First-principles data

Task: estimate the PET-OMat-S (machine-learned potential) result for Y₂Zr₂GeSi (space group P4mm).
Answer: volume 23 Å³ per atom

Q: What does r2SCAN-L give for BaCa2PSb (space group P4mm)?
A: The volume is 38 Å³ per atom.

Task: estimate the GGA-PBEsol result for InGa₂AlAs₄ (space group Pmm2) ((100) biaxial strain, ε = +0.8%).
Answer: lowest optical phonon at the zone centre (negative if imaginary) 52.39 cm⁻¹

Q: What does HSE12s give for Ti3Au (space group P4/mmm) (+1% biaxial strain in the (001) plane)?
A: The volume is 17 Å³ per atom.
Experimentally, unstrained Ti3Au (Pm-3m) has a volume of 17.83 Å³/atom (diffraction).

Task: estimate the HSE result for MoNi (space group P4/mmm) (same cell size and shape as MoIr) (remark: doubtful).
Answer: magnetic moment 0.4 μB per atom

Q: What does DFT-LDA give for Na2CdSnSeS3 (space group P1)?
A: The hole mass (harmonic mean over directions) is 0.581 m_e.

Q: What does PET-OMat-S (machine-learned potential) give for BaPbSe₂ (space group P4/mmm)?
A: The volume is 34 Å³ per atom.

Q: What does AM05 give for Zn₂InPN₄ (space group I4̄)?
A: The formation energy is -0.4 eV per atom.

Task: estimate the AM05 result for KLiNb₂O₆ (space group R3m).
Answer: electron effective mass 0.83 electron masses

Task: estimate the HSE12s result for CsNa₂Bi (space group Pmmn) (uniaxially strained by -1% along [010]).
Answer: calculated smallest direct gap 0.467 eV

Task: estimate the r²SCAN result for A15 Ta₃Au ((001) biaxial strain, ε = -1%).
Answer: density 17.62 g/cm³, mean distance to the nearest neighbour 2.662 Å, shortest distance from Au to its first shell of neighbours 2.886 Å, longest distance from Au to its first shell of neighbours 2.919 Å and strain normal to the (001) plane 0.585 %

Task: estimate the HSE06+BSE result for Mg₂PN₃ (space group Cmc2₁).
Answer: binding energy of the lowest direct exciton 0.579 eV and refractive index at 589 nm with excitons 2.112

Q: What does GGA-PBEsol give for Zr₅C (space group R3̄m) (remark: without LO-TO splitting)?
A: The highest zone-center phonon is 593 cm⁻¹.

Q: What does revM11 give for CsRbLa2O4 (space group P-6m2) (+3% biaxial strain in the (0001) plane)?
A: The calculated smallest direct gap is 9.617 eV.

Q: What does r2SCAN+D3(BJ) give for Li₂GaScO₄ (space group P2/m) (remark: without LO-TO splitting)?
A: The highest zone-center phonon is 612 cm⁻¹.

Task: estimate the HSE result for half-Heusler TiFeTe.
Answer: calculated smallest direct gap 2.694 eV